First-principles data

[PET-OMat-S (machine-learned potential)] TiRuSi (space group Pnma): volume = 14.6 Å³ per atom [observed: TiRuSi (Ima2): volume = 14.16 Å³/atom (diffraction)]
[r²SCAN+rVV10] demicheleite-(I) (bismuth sulfoiodide), -4.5% uniaxial strain along [100]: volume = 30.4 Å³ per atom [observed: unstrained BiSI (Pnma): volume = 29.62 Å³/atom (diffraction)]
[SevenNet-l3i5 (machine-learned potential)] orthorhombic zinc metastannate (space group Pnma, #62): volume = 11.5 Å³ per atom
[PBEsol] tetragonal Ga3PtSm (space group I-4m2, #119) (remark: not the ground state): volume = 18.6 Å³ per atom
[PBE] tetragonal HZO (space group P-4m2, #115), +0.8% uniaxial strain along [001]: volume = 11.5 Å³ per atom
[PET-OMat-S (machine-learned potential)] cubic PbSb (space group Fm-3m, #225): volume = 32.3 Å³ per atom
[GFN1-xTB (tight binding)] Si5C2Ge3 (space group I-4m2), +1% biaxial strain in the (001) plane: volume = 17.7 Å³ per atom
[PET-OMat-S (machine-learned potential)] cassiterite (tin dioxide), -3% uniaxial strain along [001]: volume = 12.5 Å³ per atom [observed: unstrained SnO2 (P42/mnm): volume = 11.91 Å³/atom (diffraction)]
[PET-OMat-S (machine-learned potential)] HfO2 (space group P42/nmc), +1.5% biaxial strain in the (110) plane: volume = 11.5 Å³ per atom [observed: unstrained HfO2 (P21/c): volume = 11.53 Å³/atom (diffraction)]
[r2SCAN] trigonal LaLuO6Sc2 (space group P-3m1, #164), -0.5% biaxial strain in the (0001) plane: volume = 14.1 Å³ per atom
[PET-OMat-S (machine-learned potential)] rhombohedral Bi2Ni2SrTi (space group R3m, #160): volume = 23.1 Å³ per atom
[SevenNet-0 (machine-learned potential)] ZrWN2 (space group P-6m2): volume = 10.5 Å³ per atom
[EAM (force field)] TaMo (space group Cmmm), +1.5% biaxial strain in the (100) plane: volume = 16.9 Å³ per atom
[PBEsol] wurtzite zinc selenide (space group P63mc, #186), +2% biaxial strain in the (0001) plane: volume = 23.0 Å³ per atom [observed: unstrained ZnSe (P63mc): volume = 22.39 Å³/atom (diffraction)]
[PET-OMat-S+D3(BJ) (machine-learned potential)] orthorhombic manganese selenide (space group Pmc21, #26), -3% uniaxial strain along [100]: volume = 24.7 Å³ per atom [observed: unstrained MnSe (P63mc): volume = 24.70 Å³/atom (diffraction)]
[PET-OMat-S+D3(BJ) (machine-learned potential)] monoclinic HILi6S2 (space group C2, #5): volume = 17.0 Å³ per atom
[PET-MAD-S 1.6 (machine-learned potential)] monoclinic GeHfO7Y2 (space group Cm, #8): volume = 12.4 Å³ per atom
[PBEsol] half-Heusler BiHoPt: volume = 24.6 Å³ per atom
[PBEsol] wurtzite cadmium telluride: volume = 34.2 Å³ per atom [observed: CdTe (F-43m): volume = 34.01 Å³/atom (diffraction)]
[PBEsol] CuMnO2 (space group C2/m) (remark: not the ground state): volume = 11.3 Å³ per atom [observed: volume = 11.38 Å³/atom (diffraction)]
[rigid-ion Morse (force field)] rhombohedral Al2BaO6Zr (space group R32, #155): volume = 10.9 Å³ per atom
[SevenNet-0+D3(BJ) (machine-learned potential)] ferroelectric LiNbO3 (space group R3c): volume = 10.8 Å³ per atom [observed: volume = 10.55 Å³/atom (diffraction)]
[PET-OMat-S (machine-learned potential)] orthorhombic HfSi2Ti (space group Pmmm, #47): volume = 16.2 Å³ per atom
[PBE] orthorhombic Al4PSb3 (space group Pmm2, #25), -1% biaxial strain in the (001) plane: volume = 27.3 Å³ per atom
[r2SCAN] trigonal CWZr (space group P3m1, #156), -1.5% biaxial strain in the (11-20) plane: volume = 14.1 Å³ per atom
[PET-OMat-S (machine-learned potential)] rhombohedral B2CaCrO6 (space group R-3, #148): volume = 10.5 Å³ per atom
[PET-OMAD-S (machine-learned potential)] orthorhombic SiV (space group Pnma, #62): volume = 12.8 Å³ per atom
[CHGNet 0.3.0 (machine-learned potential)] Li2TaNbO6 (space group R-3), at 9 GPa: volume = 10.4 Å³ per atom
[MACE-MPA-0 (machine-learned potential)] orthorhombic Ga2In2SeTe3 (space group Fmm2, #42), +1.5% biaxial strain in the (100) plane: volume = 31.2 Å³ per atom
[PBEsol] orthorhombic As5Ga3In3P (space group Pmm2, #25), +0.75% uniaxial strain along [001]: volume = 25.0 Å³ per atom
[PBE+U] monoclinic Ba2F10MnZn2 (space group C2/m, #12): volume = 14.7 Å³ per atom
[LDA] matlockite-type BaClF (space group P4/nmm, #129): volume = 21.7 Å³ per atom [observed: volume = 23.25 Å³/atom (diffraction)]